First-principles data

r2SCAN+D4 gives ZrTaTe₆ (#6) a ΔH_f of -0.56 eV/atom.
r2SCAN meta-GGA predicts that LiYFeH₆ (#216) has a bulk modulus B_0 of 77 GPa.
DFT (PBEsol) predicts that Pt₂B (#194) has a ΔH_f of -0.22 eV/atom.
r2SCAN meta-GGA predicts that Be₅O₅H (#8) has a magnetization M of 0.00 μ_B/atom.
r2SCAN+rVV10 predicts that La₃Mg₂N₄ (#166) has a magnetization M of 0.00 μ_B/atom.
r2SCAN+rVV10 predicts that BN (F-43m) has a ΔH_f of -1.39 eV/atom. When it is measured, the formation enthalpy is -266.1 kJ/mol (cubic (c-BN), 298 K).
r2SCAN meta-GGA predicts that In2Ge2O7 (Fd-3m) has a bulk modulus B_0 of 229 GPa.
r2SCAN+D4 predicts that triclinic RhBi₂ has a shear modulus of 20 GPa and an elastic modulus (E) of 52 GPa.
derived from strained cells' stresses (r2SCAN) gives Li₃PbBi₃Te₇ (#146) (temperature: 600, bands: hse06, carriers: electrons, doping: 19) a P-wave velocity V_P of 2.7 km s⁻¹.
r2SCAN meta-GGA gives Mg₂AlTaN₄ (#31) a calculated energy band gap of 3.94 eV.
vdW-DF-cx gives Pt3Hf3Re8Se12S16 (P-1) a magnetization M of 0.00 μ_B/atom.
r2SCAN meta-GGA predicts that CaZnPt₂O₆ (#65) has a calculated energy band gap of 0.31 eV.
r2SCAN meta-GGA gives Tb₂Ir₂Ge (#15) a volume of 20.1 Å^3/atom.
r2SCAN, from the optical spectrum predicts that Ba₁₅O₁₄ (#164) has a free-carrier plasma frequency ω_p of 1.22 eV.
r2SCAN+rVV10 gives the (001) surface of PdPtP4 (P21/c) a γ_surf of 1.63 J/m^2.
r2SCAN+U gives Ti2O3 (C2/c) a ΔH_f of -3.13 eV/atom. Experiment gives Ti2O3 (R-3c) a formation enthalpy of -1536 kJ/mol (298 K).
r2SCAN, from the optical spectrum predicts that W₆O₁₅N (#10) has a free-carrier plasma frequency ω_p of 3.50 eV.
r2SCAN meta-GGA predicts that Ra₆Hf₅TiO₁₈ (#12) (remark: without LO-TO splitting) has a highest Γ-point phonon frequency of 760 cm^-1.
HSE06, on the structure from r2SCAN+U, of the electrons alone, at long wavelengths gives Ba₂NiUO₆ (#225) a linear birefringence of 0.000 and a refractive index (RI) of 2.093.
r2SCAN meta-GGA predicts that half-Heusler ZrCoBi has a volume of 19.7 Å^3/atom.
PBEsol+DMFT at 600 K with U = 5 eV and no U on the anions, paramagnetic, at long wavelengths gives FeAuO₂ (#166) (u: 5.0, double counting: following, bands: pbesol, kelvin: 600, wavelength: 633) a n(ω→0) from DMFT of 2.96.
r2SCAN+U predicts that Ca4Al3CrSiBO14 (P1) (remark: the magnetic order is undecided) has a highest magnetic moment on any atom of 1.47 μ_B, a magnetic polarization J of 0.08 T and a min(E_non-FM) − E_FM of 0.0 meV per magnetic atom.
r2SCAN meta-GGA predicts that CsHgScTe₃ (#63) has a volume of 36.0 Å^3/atom.
r2SCAN+rVV10 gives Cs₄OF₂ (#65) a volume of 29.6 Å^3/atom.
r2SCAN+rVV10 predicts that NaAlTe₃ (#62) has a ΔH_f of -0.65 eV/atom.
r2SCAN meta-GGA gives nickel monophosphide (#61) a volume of 12.5 Å^3/atom. In the lab, it shows a volume of 12.72 Å³/atom (diffraction).
AMSET without the carriers' screening of phonons (r2SCAN's bands fitted to HSE06's, with spin-orbit coupling) predicts that ullmannite-type BiIrS (temperature: 600, bands: hse06, carriers: holes, doping: 19) has a hole mobility at 600 K (AMSET) of 87 cm²/(V s), a hole mobility μ_h at 600 K along the second-highest-mobility axis (AMSET) of 87 cm²/(V s), a fraction of hole scattering due to polar phonons in the pure crystal at 600 K of 93 %, a hole POP scattering rate at 600 K (undoped crystal) of 41.4 per ps, an AMSET carrier mobility at a p-type doping level of 10¹⁹ cm⁻³ and T = 600 K of 76 cm²/(V s) and an electrical conductivity σ computed with AMSET for 10¹⁹ cm⁻³ hole doping at 600 K of 121 S/cm.
r2SCAN meta-GGA predicts that Rb2ZnAlAs2Br (P3m1) has a shear modulus of 20 GPa and an elastic modulus (E) of 49 GPa.
optB86b-vdW gives Pb₂As (#164) a volume of 28.0 Å^3/atom.
r2SCAN+U gives Ti₂V₃O₁₀ (#31) (remark: the magnetic order is undecided) a magnetization M of 0.00 μ_B/atom.
MPB, on r2SCAN+rVV10 with the gap of HSE06 gives La₂MgZrS₆ (#14) a short-wavelength limit of anomalous group-velocity dispersion in a waveguide of 751 nm.
HSE06 hybrid DFT predicts that KNaLiP7 (P212121) has a calculated minimum vertical gap between the valence and conduction bands of 2.98 eV.